Computed values

We ran HSE on tetragonal Cu₄AgAl₅ (P4/mmm) (-1.2% [110] uniaxial strain) and found that its V/N is 14.1 Å3/atom.
We ran r²SCAN on SnGe11Si2 (R3m) and found that its V/N is 23.2 Å3/atom.
We ran PET-OMat-S (machine-learned potential) on Mg2Hg2ZnTe5 (R3m) and found that its E_form is -0.49 eV atom⁻¹.
When rhombohedral Ti₂Nb₂CrN₅ (R3̄m) (R3̄m site ordering, fraction of unlike pairs = 43%) is calculated with HSE, the calculated electronic band gap is 0.00 eV.
We ran B1WC on rhombohedral SiBiSe₃ (R3̄) and found that its calculated E_g (direct) is 1.492 eV.
We ran MGGAC on rhombohedral MgAgCl₃ (R3̄) and found that its effective mass of electrons is 0.41 mₑ.
We ran GGA-PBEsol on Lu2Cr2C3 (C2/m) (-0.8% biaxial strain in the (100) plane) (remark: doubtful: the average over energy may be far from the value at the Fermi level itself, and can even change the other way) and found that its average DOS within approximately ±0.2 eV of the Fermi level is 0.557 states/eV per atom.
When C6Cl2N2S4 (P21/c) (-1.2% biaxial strain in the (001) plane) is calculated with DFT-LDA, the calculated E_g (direct) is 0.941 eV.
When Ta5RuGe2 (P-4m2) (on the lattice of V5RuGe2) is calculated with HSE, the calculated electronic band gap is 0.00 eV.
We ran GGA-PBEsol on triclinic Ga₂Al₃InN₆ (P1) and found that its cell length a is 5.525 Å, its cell length b is 5.528 Å, its c is 5.533 Å, its crystallographic density D_x is 5.040 g/cm3 and its mean NN distance is 1.917 Å.
We ran SevenNet-l3i5 (machine-learned potential) on NiAg4 (Immm) and found that its modulus of rigidity (Hill average) is 32.49 GPa, its polycrystalline Young's modulus (Hill) is 89.02 GPa, its Poisson's ratio ν_H in the Hill approximation is 0.370, its longitudinal sound speed in the polycrystalline material is 4.030 km s⁻¹, its v_t (polycrystal) is 1.830 km s⁻¹ and its Debye temperature (elastic) is 239.9 K.
When manganese aluminum boride MAB phase (Cmmm) (spin-parallel state) is calculated with HSE, the magnetic moment is 0.20 μ_B/atom.
When cubic PtAu (Pm3̄m) is calculated with BEEF-vdW, the V/N is 17.3 Å3/atom.
When RuCu5 (P4/mmm) is calculated with r2SCAN+SOC, the E_form is 0.12 eV atom⁻¹.
We ran GGA-PBEsol on cubic TaRuPd₄ (F4̄3m) and found that its E_form is 0.15 eV atom⁻¹.
When ZnCN2 (R-3m) (+1% uniaxial strain along [1-100]) is calculated with rev-vdW-DF2, the V/N is 10.8 Å3/atom. In the lab, unstrained ZnCN2 (I-42d) shows a volume of 13.16 Å³/atom (293 K, diffraction).
We ran SevenNet-0 (machine-learned potential) on monoclinic RuBi₂O₆ (C2/m) (+1.6% (100) biaxial strain) and found that its V/N is 14.1 Å3/atom.
We ran PET-OMAD-S (machine-learned potential) on Cd6SSe3Te2 (P3m1) and found that its C44 is 32.97 GPa, its Poisson's ratio ν_H in the Hill approximation is 0.323, its longitudinal sound speed in the polycrystalline material is 3.686 km s⁻¹, its v_t (polycrystal) is 1.887 km s⁻¹ and its Debye temperature (elastic) is 220.1 K.
When rhombohedral COTe (R3m) is calculated with rVV10, the modulus of rigidity (Hill average) is 5.02 GPa, the polycrystalline Young's modulus (Hill) is 12.72 GPa, the C11 is 12.66 GPa, the C12 is 5.00 GPa and the C13 is 2.83 GPa.
When rhombohedral Zr₃TaNb₈ (R3m) (-0.5% (101̄0) biaxial strain) is calculated with r²SCAN, the cell length a is 5.526 Å, the c is 26.91 Å, the crystallographic density D_x is 8.436 g/cm3, the mean NN distance is 2.878 Å, the minimum first-shell distance around Zr is 3.152 Å and the maximum first-shell bond length around zirconium is 3.403 Å.
When tetragonal Si₃Ge₇ (I4̄m2) is calculated with GGA-PBEsol (remark: doubtful: the gap is so narrow that the bands may be inverted), the effective mass of electrons is 0.27 mₑ.
When tetragonal ErAuAg (I4mm) is calculated with GGA-PBEsol, the magnetic moment is 0.85 μ_B/atom.
When Ni2MnAl (Fm-3m) is calculated with GGA-PBEsol, the magnetic moment is 1.01 μ_B/atom.
When Ga3BiTe2 (I4/mmm) is calculated with HSE (remark: doubtful: it includes the strain energy of another functional's geometry), the E_form is -0.12 eV atom⁻¹.